CHGNet 0.3.0 (machine-learned potential) predicts that CoAl3 (Pm-3m, cubic) (+3% [111] uniaxial strain) has a strain energy Es of 3.797 meV per atom and an axial stress under uniaxial loading (tensile positive) of 2.619 GPa.
LDA gives ZnSiN2 (zinc silicon nitride) (R3m, rhombohedral) (remark: doubtful) a mean clamped-ion dielectric constant of 5.728 and a long-wavelength refractive index n∞ averaged over polarisation directions of 2.393. Experiment gives ZnSiN2 (Pna21) a refractive index of 2.205 (film, at 676.4 nm, along c, TE max guided mode, assumed to be n_z).
r2SCAN predicts that Cu2InGaO4 (C2/m, monoclinic) has a unit-cell parameter a of 11.62 Å, a b of 3.127 Å, a unit-cell parameter c of 5.465 Å, a crystallographic density Dx of 6.355 g/cm3, a mean NN distance of 1.896 Å and a β angle of the conventional unit cell of 98.51 °.
PET-OMAD-S (machine-learned potential) gives In2Al2AsSb3 (Pmm2, orthorhombic) ((100) biaxial strain, ε∥ = +1.6%, ε⊥ = 0) a strain energy Es of 5.288 meV per atom and a mean in-plane stress σ∥ (positive = tensile) of 1.725 GPa.
PBE gives Ga3Al3N4As2 (Cm, monoclinic) a shortest Al–neighbor distance in the first coordination shell of 2.025 Å and a maximum distance from Al to its first-shell neighbors of 2.072 Å.
MACE-MPA-0 (machine-learned potential) gives WMoNi6 (P-6m2) a C44 of 75.98 GPa, a Poisson's ratio νH in the Hill approximation of 0.315, a polycrystalline longitudinal elastic wave velocity vl of 5.468 km/s, a transverse acoustic velocity vT in polycrystalline form of 2.842 km/s and a Debye temperature ΘD from the average sound velocity of 413.9 K.
PBE predicts that Ga2CO (P-6m2, hexagonal) has a volume of 12.0 Å3/atom.
r2SCAN+D3(BJ) predicts that demicheleite-(I) (bismuth sulfoiodide) (Pnma, orthorhombic) has a unit-cell parameter a of 8.595 Å, a b of 4.172 Å, a unit-cell parameter c of 10.39 Å, a crystallographic density Dx of 6.556 g/cm3 and a mean NN distance of 2.799 Å. As measured, BiSI (Pnma) has a = 8.46, b = 4.14, c = 10.15 Å (diffraction, on the paper's own axes) and a density of 6.87 g/cm³ (298 K, X-ray).
r2SCAN predicts that TiYAl2O6 (P4/mmm) (on the lattice of LuYAl2O6) has a magnetization M of 0.10 μ_B/atom.
PBEsol predicts that In2GaAlSb4 (Pm) (+1.6% biaxial strain in the (100) plane) has a maximum distance from Sb to its first-shell neighbors of 2.842 Å and a lattice strain Δd/d0 of the (100) planes of -1.615 %.
revPBE predicts that CaCdF4 (P4/mmm, tetragonal) has an electron effective mass of 0.53 mₑ.
r2SCAN+D3(BJ)-ATM predicts that As4O3S3 (C2) has a heat of formation of -0.67 eV/atom.